Computed values

Q: What does DFT (r2SCAN) give for the (110) face of Ga$_5$O$_{12}$Y$_3$ (#230) (top layer a half-occupied layer of Ga, then O, from the bulk band edges)?
A: The E$_{vac}$ − E$_{VBM}$ is 7.20 eV.

Task: estimate the DD-RSH-CAM result for Mg vacancy in Ba2MgC6O6N6 (R-3) (remark: further charges may be stable).
Answer: double acceptor level (-1/-2) above E$_v$ 1.74 eV and double acceptor level (-1/-2) below E$_c$ 5.61 eV

Task: estimate the r²SCAN+U result for a substitutionally disordered alloy of Sr$_2$V$_{0.733}$Rh$_{0.267}$O$_4$ (#139).
Answer: average nearest-neighbor distance d(V–O) 1.92 Å and average nearest-neighbor distance d(Rh–O) 2.02 Å

Q: What does hybrid DFT (HSE06) give for the (10$\bar{1}$2) face of As$_2$CaZn$_2$ (#164) (top layer a half-occupied layer of Ca, then Zn, from the bulk band edges)?
A: The E$_{vac}$ − E$_{VBM}$ is 3.56 eV.

In experiments on the (100) surface of B6La (Pm-3m), the work function is 2.68 eV (single crystal, (100) face, 300 K, field-emission retarding potential).
Q: What does DFT (r2SCAN) give for the (100) face of B$_6$La (#221) (top layer B, then 4 B)?
A: The work function is 3.70 eV.

Task: estimate the DFT (r2SCAN) result for the (01-12) surface of ZnGeAs2 (R3m) (ending in Zn over Ge).
Answer: work function 5.01 eV

Q: What does r²SCAN with HSE06 band edges give for a carbon dopant on a nitrogen site in ordered Ga$_{0.25}$Al$_{0.75}$N (#215)?
A: The acceptor level (0/-1) above E$_v$ is 1.86 eV and the acceptor level (0/-1) below E$_c$ is 2.77 eV.

Task: estimate the r²SCAN+rVV10 result for NbSeTe (#156).
Answer: E$_{form}$ -0.73 eV/atom

Task: estimate the r²SCAN+rVV10 with HSE06 band edges result for a lithium dopant on a cadmium site in As$_4$CdGeIn$_2$ (#121) (at the defect's most favorable μ limit).
Answer: formation energy at the VBM for charge state 0 0.92 eV and formation energy at the VBM for charge state -1 0.94 eV

Q: What does DFT (r2SCAN) give for a dilute Y dopant in AlGeLa (#109) (remark: it replaces La; with a chemical potential of -2.07 eV for the replaced atom)?
A: The solution energy E$_{sol}$ (elemental solute reference) is -1.65 eV.

As measured, As2O3 (P21/c) has a volume of 15.30 Å³/atom (diffraction).
Q: What does r²SCAN+rVV10 give for claudetite II (As$_2$O$_3$) (#14)?
A: The atomic volume is 16.0 Å3/atom.

Q: What does DFT (r2SCAN) give for the (101) surface of MgPt7Ge2 (I4/mmm) (ending in half a plane of Mg over Pt)?
A: The surface energy γ is 1.76 J m⁻².

Q: What does DFT (r2SCAN) give for the (011) surface of Ba2Cu2O5 (Pna21) (ending in Ba over O)?
A: The average surface formation energy is 0.66 J m⁻² and the isotropic part of the mean tensile surface stress is 0.6 N/m.

Q: What does hybrid DFT (HSE06) give for the (101) face of Au$_5$O$_2$Rb$_7$ (#71) (top layer Au, then 2 Rb, from the bulk band edges)?
A: The electron affinity is 2.32 eV.

Task: estimate the r²SCAN with HSE06 band edges result for interstitial O in Mg4Sb2O9 (P-3c1).
Answer: E$_{ZPL}$ (hole capture, initial charge -2) 3.38 eV, reorganisation energy λ for hole capture by a centre of charge -2 1.39 eV, mean phonon energy of the q → q + 1 hole-capture transition with q = -2 43 meV, lower bound on the electron–phonon coupling strength (Huang–Rhys S) for hole capture at defect charge -2 32.4, classical NMP hole-capture barrier (initial charge state -2) 0.71 eV and emission maximum assuming radiative hole capture by a center of charge -2 1.99 eV

Task: estimate the DFT (r2SCAN) result for the (001) face of Co$_4$Fe$_3$Ge (#123) (top layer a half-occupied layer of FeGe, then 2 Co).
Answer: surface energy γ 2.48 J m⁻²